Simulation summary

We ran r²SCAN+D3(BJ) on trigonal Pt2ZnGe2 [P-3m1] (at 4 GPa) and found that its density of states within about 0.2 eV of the Fermi level is 0.374 states/eV per atom.
When monoclinic ordered CoGe0.4Si0.6 [P2/m] is calculated with PBEsol, the magnetic moment is 0.22 μB/atom.
We ran AM05 on Ge3Sn4 [R3c] and found that its density of states within about 0.4 eV of the Fermi level is 0.426 states/eV per atom.
When BeHgGe2P4 [Ama2] is calculated with PET-MAD-S 1.6 (machine-learned potential), the formation energy is -0.12 eV/atom.
When cubic PuPt2 [Fd-3m] is calculated with optB86b-vdW, the density of states within about 0.2 eV of the Fermi level is 2.618 states/eV per atom, the spin polarisation near the Fermi level is 85.93 % and the largest spin moment on one atom is 5.129 μB.
We ran DD-RSH-CAM on Ba2CaMoO6 [C2/m] and found that its calculated smallest direct gap is 4.643 eV.
When orthorhombic InCu5Sn2 [Pmm2] is calculated with mBEEF, the calculated band gap is 0.00 eV.
We ran r2SCAN on monoclinic In6S7 [P21/m] and found that its volume is 23.4 Å³/atom. Experiment gives In6S7 (P21/m) a volume of 22.86 Å³/atom (diffraction).
We ran MACE-MPA-0 (machine-learned potential) on rhombohedral MgY2SiO6 [R-3] and found that its formation energy is -3.26 eV/atom.
We ran PBEsol on monoclinic Li2YAsO4 [P2/m] and found that its onset of strong absorption (10 per μm) is 3.632 eV, its reflectance at 589 nm is 20.43 %, its refractive index at 589 nm is 2.649, its extinction coefficient at 589 nm is 0.003, its refractive index at 193 nm is 2.041 and its extinction coefficient at 193 nm is 1.696.
We ran HSE06 on Co2TaSi2 [I4/mmm] (+2.4% biaxial strain in the (100) plane) and found that its calculated band gap is 0.00 eV.
When Zn2Ni12CuAg [Cmmm] (-1.5% biaxial strain in the (001) plane) is calculated with PBEsol, the longest distance from Ni to its first shell of neighbours is 2.602 Å and the strain normal to the (001) plane is 1.424 %.